Simulation summary

Calculations on LaMnO<sub>3</sub> (Pnma) (-1.6% biaxial strain in the (001) plane) with SevenNet-l3i5 (machine-learned potential) yield an average volume per atom of 13 Å³/atom. Measurements on unstrained LaMnO3 (Pnma) find a volume of 12.24 Å³/atom (diffraction).
Calculations on InAl<sub>2</sub>As<sub>2</sub>Sb (Cm) with DFT-PBEsol yield a hole effective mass (harmonic mean over directions) of 0.113 m_e.
Calculations on a free-standing 2D crystal of TiPt<sub>2</sub>S<sub>2</sub>Se<sub>4</sub> (-2% uniaxial strain along a shortest lattice vector) with DFT (LDA) (remark: doubtful) yield an ionisation energy of 5.7 eV.
With MACE-MPA-0 (machine-learned potential), we obtain for PbSi<sub>4</sub> (I-4m2) a heat of formation of 0.2 eV atom⁻¹.
Calculations on CaRuO3 (Imma) with DFT-PBE yield a mean density of states in a window of roughly ±0.4 eV centred on E<sub>F</sub> of 0.525 states/eV per atom, a spin polarization near the Fermi level of -31.92 % and a maximum local spin moment of 1.237 μB.
With DFT-r2SCAN, we obtain for AlBAs<sub>2</sub> (R3m) (remark: without LO-TO splitting) an ω<sub>max</sub>(Γ) of 638 cm^-1.
With DFT (LDA), we obtain for TiTaNbMo<sub>3</sub> (Cmm2) (+2.25% shear strain between [001] and [010]) a mean density of states in a window of roughly ±0.2 eV centred on E<sub>F</sub> of 0.893 states/eV per atom, an E<sub>strain</sub> of 2.533 meV/atom and a τ<sub>shear</sub> of 2.289 GPa.
Calculations on ZnBiS (Pnma) with DFT-r2SCAN yield an a-axis length of 13.90 Å, a b-axis lattice constant of 3.999 Å, a unit-cell parameter c of 5.947 Å, a D<sub>calc</sub> of 6.159 g cm⁻³ and a ⟨d<sub>NN</sub>⟩ of 2.480 Å.